First-principles data

compound & symmetry & system & measured & method & remark & ΔHf [eV per atom] \\
\hline
Al₃Sb₂As & No. 156 & - & - & DFT-PBEsol & doubtful: it includes the strain energy of another functional's geometry & -0.19 \\
Th-Ni compound ThNi₂ & No. 227 & - & - & SevenNet-0 (machine-learned potential) & - & -0.40 \\
MgSnS₂ (magnesium tin sulfide) & No. 99 & - & - & DFT (LDA) & - & -0.83 \\
TlInAs₂ (thallium indium arsenide) & No. 123 & - & - & DFT-PBEsol & - & 0.11 \\
ZrO2 & Pca21 & - & ZrO2 (P21/c): formation enthalpy -1101 kJ/mol (at 298.15 K) & DFT-PBEsol & - & -3.53 \\
Ti₃Co₃Ge₂Si & No. 174 & - & - & DFT-PBEsol & - & -0.73 \\
ordered Hf₀.₅Zr₀.₅N & No. 187 & - & - & SCAN & doubtful: it includes the strain energy of another functional's geometry & -1.94 \\
ordered W₀.₅Mo₀.₅O₂ & No. 164 & - & - & DFT (LDA) & doubtful: it includes the strain energy of another functional's geometry & -2.34 \\
ordered Ge₀.₈₇₅Si₀.₁₂₅ & No. 156 & - & - & revTPSS & doubtful: it includes the strain energy of another functional's geometry & 0.01 \\
Cs2ZrF4Cl2 & P4/mmm & - & - & RPBE & doubtful: it includes the strain energy of another functional's geometry & -2.51 \\
CuZr & Cm & - & - & DFT-r2SCAN & - & -0.15 \\
RuSi (ruthenium silicide) & No. 194 & - & RuSi (phase not stated): formation enthalpy -84.5 kJ/mol (298 K) & DFT-PBE & - & -0.01 \\
GeHf5N8 & Pm & - & - & PET-OMAD-S+D3(BJ) (machine-learned potential) & - & -1.37 \\
Ni-Au-Sn compound NiAuSn₈ & No. 21 & - & - & DFT-PBE & doubtful: it includes the strain energy of another functional's geometry & -0.01 \\
In₂AlP₃ (indium aluminum phosphide) & No. 156 & - & - & MACE-MPA-0 (machine-learned potential) & - & -0.33 \\
SnSSe & Cm & Cm order with 50% unlike pairs & - & PBEsol+D3 & doubtful: it includes the strain energy of another functional's geometry & -0.45 \\
Sr₂AgInO₄ (strontium silver indium oxide) & No. 123 & - & - & MACE-MPA-0 (machine-learned potential) & - & -1.91 \\
AgSnTeSe & No. 160 & - & - & DFT-PBE & - & -0.22 \\
ordered MoS₁.₅Te₀.₅ & No. 164 & P3m1 configuration, 5% heteroatomic pairs & - & PBE+D3(BJ) & - & -0.77 \\
LaAlO₃ (lanthanum aluminum oxide) & No. 140 & - & La2Al2O6 (R-3c): formation enthalpy -3588 kJ/mol (298 K) & DFT-PBEsol & - & -3.45 \\
V6AlSiC4 & P-6m2 & - & - & DFT-r2SCAN & doubtful: it includes the strain energy of another functional's geometry & -0.61 \\
Sc-Nb compound ScNb₂ & No. 194 & - & - & DFT-PBEsol & - & 0.28 \\
IrPt₃Si₄ (iridium platinum silicide) & No. 6 & - & - & DFT (LDA) & doubtful: it includes the strain energy of another functional's geometry & -0.73 \\
LaBiAl₂O₆ (lanthanum bismuth aluminum oxide) & No. 44 & - & - & MACE-MPA-0 (machine-learned potential) & - & -2.83 \\